DFT results

According to AM05, Cd4Sc (space group No. 87) ([001] axis strained uniaxially by -2%) (remark: doubtful: it includes the strain energy of another functional's geometry) has a strain-induced change in total energy of 2.759 meV per atom.
At the PBE level, RbCs3F4 (space group No. 65) ([100] axis strained uniaxially by +0.75%) shows a volume per atom of 27.5 Å³ per atom.
In experiments on unstrained BaTiO3 (Amm2), the volume is 12.87 Å³/atom (diffraction). According to rigid-ion Morse (force field), barium titanate (space group No. 38) ([010] axis strained uniaxially by +2%) (remark: doubtful) has a volume per atom of 12.9 Å³ per atom.
At the PBE level, MoTiHf2Si4 (space group No. 47) shows a volume per atom of 16.0 Å³ per atom.
At the PBE+D3(BJ) level, GaIn3Se4 (space group No. 156) ([1-100] axis strained uniaxially by -1%) shows a volume per atom of 28.1 Å³ per atom.
According to PET-MAD-S 1.6 (machine-learned potential), Mo2WZr3N6 (space group No. 156) has a lowest zone-center optical phonon frequency (negative if imaginary) of 76.24 cm-1.
At the MACE-MPA-0 (machine-learned potential) level, Mg8ZnCdO10 (space group R-3m) shows a formation energy per atom of -2.51 eV per atom.
In the lab, unstrained CdTe (cubic, F-43m) shows a band gap of 1.45 eV. According to r²SCAN, zinc-blende cadmium telluride (+2% isotropic strain within the (111) plane) has a calculated lowest direct bandgap of 0.970 eV.
According to r2SCAN+rVV10, cubic MoPbO3 (under 2 GPa) has a density of states N(E) averaged over approximately EF ± 0.2 eV of 0.394 states/eV per atom.
According to HSE03, GaAl4B7N12 (space group No. 156) has a calculated lowest direct bandgap of 3.830 eV.
At the optB88-vdW level, Pb4SnSi (space group No. 156) shows a density of states N(E) averaged over approximately EF ± 0.4 eV of 0.279 states/eV per atom.
According to PET-OMat-S (machine-learned potential), TaLi2SbO6 (space group No. 148) has a lowest zone-center optical phonon frequency (negative if imaginary) of -76.60 cm-1.
According to PBE0, Ge5Si3 (space group No. 156) ([1-100] axis strained uniaxially by +1.2%) has a calculated lowest direct bandgap of 1.375 eV.
At the Stillinger-Weber (force field) level, HgZnTe2 (space group P3m1) shows a volume per atom of 30.9 Å³ per atom.
According to PBE+D3(BJ), MoWS4 (space group No. 187) ([1-100] axis strained uniaxially by -2%) has an average transverse strain of 0.361 %.
At the LDA level, MoTiTe4 (space group No. 187) (under biaxial strain of +2.4% in the (0001) plane, other dimensions fixed) shows a density of states N(E) averaged over approximately EF ± 0.2 eV of 0.346 states/eV per atom, a strain-induced change in total energy of 11.31 meV per atom and an average in-plane stress (tensile positive) of 2.996 GPa.